Simulation summary

Compound & Space group & System & Functional & Remark & ε(0) & experiment \\
\hline
Mg$_2$C & Fm$\bar{3}$m & under biaxial strain of +0.75% in the (110) plane & DFT-PBEsol & - & 17.1 & - \\
chalcopyrite AgAlSe2 & I-42d & - & DFT-PBEsol & doubtful & 9.5 & - \\
NaLaAuAs & F$\bar{4}$3m & - & DFT-PBEsol & doubtful & 67.6 & - \\
Th$_2$N$_2$Se & P$\bar{3}$m1 & under uniaxial strain of -2% in the [1$\bar{1}$00] direction & DFT-r2SCAN & - & 21.3 & - \\
Cs3H2F & P-3m1 & - & DFT-r2SCAN & - & 8.6 & - \\
double perovskite Ba2CdWO6 & Fm-3m & - & DFT-PBEsol & - & 42.2 & - \\
Cd$_2$Be$_2$S$_3$Se & R3m & under uniaxial strain of -0.5% in the [1$\bar{1}$00] direction & DFT-PBEsol & - & 9.3 & - \\
RbKLi$_2$Te$_2$ & P4mm & - & DFT-PBEsol & - & 8.6 & - \\
Na$_2$LiRhCl$_6$ & R3 & - & DFT-r2SCAN & - & 5.5 & - \\
LiAgAl$_2$Se$_3$Te & P1 & - & DFT-r2SCAN & - & 8.0 & - \\
NaScBi2O6 & R3 & -1.5% biaxial strain in the (0001) plane & r²SCAN+D3(BJ) & doubtful & 20.4 & - \\
ZnGa$_2$SnN$_4$ & I$\bar{4}$ & - & DFT-PBEsol & doubtful & 12.3 & - \\
tetragonal Ba₂HFI₂ & P-4m2, tetragonal & - & DFT-PBEsol & - & 9.7 & - \\
B4P2AsSb & Pmm2 & - & DFT-PBEsol & doubtful & 10.7 & - \\
MgZn$_5$Se$_6$ & Cm & - & DFT-PBEsol & - & 9.7 & - \\
RbNaMgO2 & C2/c & - & DFT-r2SCAN & - & 10.5 & - \\
Cd$_3$PClI$_2$ & Pm & - & DFT-r2SCAN & - & 8.5 & - \\
NaAuC$_2$ & P$\bar{6}$m2 & - & DFT-r2SCAN & - & 6.2 & - \\
InAl3P3As & Pmm2 & +1.5% biaxial strain in the (001) plane & DFT-PBEsol & - & 11.7 & - \\
LuTaO$_4$ & I4$_1$/a & - & DFT-r2SCAN & - & 22.0 & LuTaO4 (M'-type fergusonite, P2/a, P2/c): static permittivity 16.2 (ceramic, 300 K, infrared reflectivity fit) \\
KRbLaYTeS$_3$ & Pm & - & DFT-r2SCAN & - & 12.4 & - \\
Rb$_2$AsOF$_5$ & I4mm & - & DFT-PBEsol & - & 5.8 & - \\
Be$_3$CdS$_2$Se$_2$ & R3m & - & DFT-PBEsol & doubtful & 9.2 & - \\
CsGeO$_6$I & P312 & - & DFT-PBEsol & - & 7.8 & - \\